Computed values

formula; symmetry; case; theory; remark; result; measured
Y2Sb3; P4/nmm; no spin; r2SCAN+rVV10; -; average volume per atom 28.3 A^3/atom; -
MnFe2O4; P4122; (001) surface; r2SCAN+U; -; VBM depth below vacuum 5.28 eV; -
(001)-oriented Co5Ga6 surface; Immm; -; DFT (r2SCAN); -; E_vac − EF 4.50 eV; -
spinel Cu2GeO4; I4_1/amd; -; r2SCAN+U+rVV10; -; "density ρ 5.98 g/cm^3; energy relative to the most stable decomposition products 23 meV per atom"; -
GeV2O7; P21/c; -; r2SCAN+rVV10; -; "density ρ 4.88 g/cm^3; energy relative to the most stable decomposition products 19 meV per atom; energy of cohesion 5.69 eV/atom"; -
Cu5TeS4; I-4; -; r2SCAN+rVV10; -; formation energy per atom -0.23 eV/atom; -
(010)-oriented Fe5Ir7 surface; Cmmm; -; DFT (r2SCAN); -; E_vac − EF 4.66 eV; -
Ag3VS4; P-43m; -; DFT (r2SCAN); -; computed VBM–CBM gap 0.86 eV; -
V2B2O5; Pna2_1; -; r2SCAN+U; -; net magnetization 0.00 μB/atom; -
Li6Mg7HfP8; F-43m; -; r2SCANh; -; net magnetization 0.00 μB/atom; -
SrAcFeTaO6; P-1; -; r2SCAN+U; -; formation energy per atom -3.16 eV/atom; -
2H-tungsten sulfoselenide; -; -; r2SCAN+rVV10; -; average volume per atom 19.3 A^3/atom; -
La5Ge8; Fdd2; -; hybrid DFT (HSE06); -; "density ρ 6.41 g/cm^3; energy relative to the most stable decomposition products -6 meV per atom"; -
Ba5Zr2P3; P-1; -; DFT (r2SCAN); the magnetic order is undecided; net magnetization 0.05 μB/atom; -
yttrium niobate; P2/c; -; SCAN; -; average volume per atom 12.2 A^3/atom; YNbO4 (C2/c): volume 12.36 Å³/atom (diffraction)
GaAl3O6; P-1; -; r2SCAN+rVV10; -; average volume per atom 9.5 A^3/atom; -